First-principles data

HSE12s run on Sn6Rh4Ba(001) [I-42m], 4.8 Å thick film (remark: doubtful: it includes the strain energy of another functional's geometry) finished: specific surface energy = 1.06 J/m^2
DFT (r2SCAN) run on Al3Ga2N5 [I-4m2], Pb substituting for Al (site 1 of 2), 1-in-15 replacement finished: length of lattice vector a = 3.154 Å, lattice constant c = 22.29 Å, mean dopant–neighbour distance over the 4 closest atoms = 2.255 Å, ΔV/V (per-atom volumes) = 2.696 %
DFT (PBEsol) run on Bi2SnAu2 [P2_1/m] finished: length of lattice vector a = 5.729 Å, b = 4.316 Å, lattice constant c = 10.52 Å, crystallographic density D_x = 11.89 g/cm^3, average nearest-neighbour interatomic distance = 2.800 Å, β (conventional cell) = 91.77 °
r²SCAN+D3(BJ) run on W3NbS7Se [P3m1] finished: density of electronic states g(E) within roughly 0.4 eV on either side of the Fermi level = 0.203 states/eV per atom
DFT (r2SCAN) run on Co7Cu3 [P-6m2], Ag substituting for Cu (site 2 of 2), 11.1% Ag finished: density of electronic states g(E) within roughly 0.4 eV on either side of the Fermi level = 0.677 states/eV per atom, near-E_F spin polarization = -61.11 %, total magnetization of the cell = 37.01 μ_B, largest local magnetic moment (spin contribution) = 1.881 μ_B
DFT (PBEsol) run on HfPt2Si2 [I4/mmm], neutral Si vacancy, 25-atom cell, from the pure elements finished: formation energy = 0.95 eV
DFT (PBEsol) run on AgYCa2(110) [P4mm], 7.7 Å thick film finished: specific surface energy = 0.69 J/m^2
r²SCAN+rVV10 run on rhombohedral CrCl3 [R-3] finished: hole conductivity effective mass (directional harmonic mean) = 2.767 m_0, largest local magnetic moment (spin contribution) = 2.955 μ_B; vs experiment: ordered moment = 2.86 μB (for Cr, at 5.5 K, by neutron diffraction, on a single crystal)